First-principles data

LaEr2Si4 [Immm] by r2SCAN → mean atomic volume 21.1 Å^3/atom
Na₄Fe(P₃O₉)₂·4H₂O [P1̄, no. 2] by r2SCAN+U → incompressibility 40 GPa
CsInI2 [R-3m] by HSE06 → computed bandgap energy 3.09 eV
Tl₄As₂O₇ [P3̄m1, no. 164] by DD-r2SCANH with spin-orbit coupling → DD-r2SCANH minimum direct gap minus fundamental gap 0.30 eV
CrAl₇ intermetallic [Cmmm, no. 65] by r2SCAN → incompressibility 96 GPa
Cu₂ZnSiSeS₃ [P1, no. 1], temperature: 300 by r2SCAN+rVV10 → lattice thermal conductivity κL in the c direction at 300 K from the phonon BTE with the r2SCAN functional 6.18 W/mK
yttrium scandium nitride (Y₅ScN₆) [C2/m, no. 12] by r2SCAN → EPC constant λ at a p-type doping level of 0.1 holes/atom (r2SCAN) 0.27, r2SCAN logarithmically averaged phonon energy ħω_log at a doping of 0.1 holes per atom 34.0 meV, anisotropic Tc at a doping of 0.1 holes per atom (r2SCAN) 0.2 K, superconducting critical temperature Tc at a hole concentration of 0.1 per atom in r2SCAN 0.0 K
Tl2MnCl4 [P21/m] by r2SCAN+rVV10 → ΔHf -1.39 eV atom⁻¹
cubic BaSnO3 [Pm-3m] by r2SCAN+rVV10 → computed bandgap energy 1.68 eV; vs observed: band gap 3.1 eV (perovskite)
Sc₂OSe₂ [Pnma, no. 62] by r2SCAN → computed bandgap energy 1.52 eV
sodium strontium lanthanum bromide (NaSrLaBr₆) [P3, no. 143] by HSE06 → computed Eg^dir 5.20 eV, crystal density 4.56 g/cc, decomposition energy (negative if stable) 13 meV per atom
CuGeAsTe [I2₁2₁2₁, no. 24], temperature: 300 by Boltzmann equation in r2SCAN+rVV10 → mean fractional phonon linewidth ⟨Γ/ω⟩ at T = 300 K from vdW-corrected r²SCAN 1.1 %, proportion of κL due to wave-like phonon tunnelling at 300 K (Boltzmann equation, r2SCAN) 1.00 %
V₆Mo intermetallic [R3̄, no. 148], (213̄0)-oriented surface by r2SCAN → E_surf 3.00 J m⁻²
Zr5Sn3 [P63/mcm] by r2SCAN+rVV10 → ΔHf -0.67 eV atom⁻¹; vs observed: formation enthalpy -569.6 kJ/mol (direct synthesis calorimetry)
copper aluminum sulfide (CuAl₅S₈) [F4̄3m, no. 216] by r2SCAN+rVV10 → computed bandgap energy 1.76 eV
KScW₂O₈ (potassium scandium tungstate) [P3̄m1, no. 164] by r2SCAN+rVV10 → incompressibility 43 GPa
Ag₃AsS₄ (silver thioarsenate) [Pmn2₁, no. 31] by HSE06 → computed bandgap energy 1.65 eV
calcium lead tin telluride (Ca₂PbSnTe₄) [R3̄m, no. 166], temperature: 900, bands: hse06, carriers: holes, doping: 19 by r2SCAN's bands fitted to HSE06's (with spin-orbit coupling) → HSE06+SOC band gap of the bands used 1.11 eV
PrVO3 [P21/c] by r2SCAN+U → ΔHf -3.19 eV atom⁻¹
vanadium aluminum nitride (V₂AlN) [P6₃/mmc, no. 194] by r2SCAN → crystal density 5.08 g/cc, decomposition energy (negative if stable) 33 meV per atom, cohesive energy Ec 5.32 eV atom⁻¹, N(EF) 0.50 per eV per atom
gallium aluminum selenide (GaAlSe₂) [P6̄m2, no. 187] by r2SCAN+rVV10 → incompressibility 31 GPa
Li₂C₂ (lithium carbide) [Immm, no. 71] by HSE06 → computed Eg^dir 4.68 eV
indium gallium telluride (InGa₂Te₃) [C2/m, no. 12] by r2SCAN+rVV10 → modulus of rigidity 13 GPa, E 33 GPa
aluminum tin oxide (Al₄SnO₇) [Pmn2₁, no. 31] by r2SCAN → crystal density 3.46 g/cc, decomposition energy (negative if stable) 110 meV per atom, cohesive energy Ec 6.01 eV atom⁻¹